First-principles data

rubidium barium magnesium arsenide RbBaMg$_{3}$As$_{3}$ (P4/nmm, no. 129) by HSE -> calculated energy gap 1.40 eV
Ca$_{2}$H$_{4}$SrTe (R3m, no. 160) by r²SCAN -> V/N 19.5 Å^3/atom
CaF2 (Fm-3m) by DD-r2SCANH -> smallest vertical gap relative to the band gap E$_{g}$, both from DD-r2SCANH 0.28 eV
lithium platinum hydride Li$_{5}$Pt$_{2}$H$_{12}$ (R$\bar{3}$m, no. 166) by r²SCAN -> V/N 10.5 Å^3/atom
Hf$_{3}$KNO$_{5}$ (Pmc2$_{1}$, no. 26) by GGA-PBE -> magnetization M 0.00 μB/atom
CaLaFeO4 (P4/nmm) by r2SCAN+U+rVV10 -> magnetization M 0.00 μB/atom
cobalt hydride Co$_{9}$H (P$\bar{3}$m1, no. 164) by r²SCAN -> calculated energy gap 0.00 eV
sodium silver lutetium fluoride NaAgLuF$_{5}$ (C222$_{1}$, no. 20) by r²SCAN -> ρ 5.91 g/cc, atomization energy per atom 4.79 eV per atom
tantalum cobalt boride TaCoB (Pnma, no. 62) by r²SCAN -> bulk modulus K 291 GPa
lanthanum tantalate (LaTaO$_{4}$) (Cmc2$_{1}$, no. 36) by r2SCAN+rVV10 -> ρ 7.86 g/cc, atomization energy per atom 7.56 eV per atom
cesium bismuth bromide perovskite by GGA-PBE -> V/N 42.2 Å^3/atom [experiment: volume 38.79 Å³/atom (diffraction)]
iron scandium chromium nitride FeSc$_{2}$CrN$_{4}$ (C2, no. 5), element: Fe by r2SCAN+U+V (U and V by linear response) -> highest r2SCAN+U+V on-site magnetic moment 3.85 μB
antiperovskite Fe$_{3}$NRh (Pm$\bar{3}$m, no. 221) by r²SCAN -> V/N 11.3 Å^3/atom
TiCoNi2 (Cmcm) by r²SCAN -> calculated energy gap 0.00 eV
rhenium pentafluoride (ReF$_{5}$) (I4/m, no. 87) by r2SCAN+rVV10 -> ρ 6.02 g/cc, atomization energy per atom 4.37 eV per atom
potassium cobalt fluoride K$_{4}$Co$_{3}$F$_{12}$ (C2/m, no. 12) by r2SCAN+U (remark: the magnetic order is undecided) -> largest atom-resolved magnetic moment 3.07 μB, saturation magnetization 0.22 T, energy change from FM to the most stable non-FM ordering -59 meV per magnetic atom